DFT results

GaAl2B3N6 (#156), +3% shear strain between [11-20] and [1-100] by HSE03 -> calculated band gap Eg 4.56 eV
K2CdF2I2 (#123) by rev-vdW-DF2 -> directionally averaged hole effective mass (harmonic mean) 0.814 m_0
β-Si3N4, started as P63 by SevenNet-l3i5 (machine-learned potential) -> compression modulus 228 GPa; vs measured: bulk modulus = 225 GPa (β, ceramic, sintered with 2 wt% Al2O3 and 6 wt% Y2O3, over 99.5% dense)
Zr2GeSiO8 (#160), at 1.5 GPa by PBE -> atomic volume 24.5 Å³ per atom
RbNaGeF6 (#156) by vdW-DF -> CBM effective mass 0.72 m_0
CsCl-type LiAu (#221), +4.5% shear strain between [001] and [110] by PBEsol -> electronic DOS in a window of about ±0.2 eV centered on the Fermi energy 0.252 states/eV per atom, E_strain 4.890 meV/atom, shear stress τ 2.244 GPa
tetragonal Sr2MgWO6, -0.5% uniaxial strain along [001] by SevenNet-l3i5 (machine-learned potential) -> E_strain 0.153 meV/atom, uniaxial tensile stress (negative in compression) -0.767 GPa
Ag2Cu2Al (#160), +1.6% biaxial strain in the (0001) plane, other dimensions held by r²SCAN -> calculated band gap Eg 0.00 eV
ZrC (Fm-3m), on the lattice of NbC by PBE (remark: without LO-TO splitting) -> top zone-centre optical mode 546 cm⁻¹
LiCoOSe (R3m) by LDA -> directionally averaged hole effective mass (harmonic mean) 3.319 m_0
ordered Hf0.5Ti0.5Si2 (#22) by PBE -> electronic DOS in a window of about ±0.2 eV centered on the Fermi energy 0.343 states/eV per atom
NaCsGeF6 (#216) by r²SCAN -> calculated direct gap Eg,dir 6.795 eV
YNbO4 (#119) by r²SCAN -> directionally averaged hole effective mass (harmonic mean) 2.789 m_0
Ca2TiRuO6 (#123) by PET-OMat-S (machine-learned potential) -> lowest optical phonon frequency at Γ (imaginary shown as negative) -189.3 cm⁻¹
InGaSTe (#31), +3% uniaxial strain along [100] by HSE06@PBE (remark: doubtful) -> calculated band gap Eg 1.19 eV
PtPdNi2Si4 (#6), +0.8% biaxial strain in the (010) plane by PBEsol -> d_max from Si to its first coordination shell 2.737 Å, lattice strain perpendicular to the (010) planes -1.048 %
InGa2PAs2 (#44) by PET-OMAD-S (machine-learned potential) -> compression modulus 63 GPa
InGa3Al2P2As4 (#1), +2% uniaxial strain along [100] by PBEsol -> calculated band gap Eg 0.89 eV
MoO3, sheet by PBE0@PBE -> valence band maximum below the vacuum level 9.97 eV
Ti3Ir3GeSi2 (#174), -2% biaxial strain in the (0001) plane by PBEsol -> atomic volume 14.2 Å³ per atom
SnSSe (#12) by PBE+D3 -> calculated direct gap Eg,dir 1.060 eV
wurtzite AlAs (#186) by WC -> single-crystal elastic constant C33 147.4 GPa, single-crystal elastic constant C44 30.85 GPa, isotropic Poisson ratio (VRH) 0.277, empirically predicted hardness HV 5.733 GPa, longitudinal sound speed in the polycrystalline material 5.780 km s⁻¹, shear sound speed (polycrystalline) 3.208 km s⁻¹; vs measured: AlAs (F-43m): Poisson's ratio = 0.27, Knoop hardness = 5 GPa, longitudinal speed of sound = 5.7 km/s (approximate, derived from GaAs/AlAs superlattice line frequencies with elastic model, along growth axis, Raman folded acoustic phonons)
rock-salt ZnO (Fm-3m), +1% biaxial strain in the (001) plane by LDA (remark: without LO-TO splitting) -> top zone-centre optical mode 289 cm⁻¹; vs measured: unstrained ZnO (P63mc): highest zone-centre phonon = 551.7 cm⁻¹ (single crystal, 10 K, inelastic neutron scattering)
NaPF6 (#148) by LDA -> lowest optical phonon frequency at Γ (imaginary shown as negative) 110.3 cm⁻¹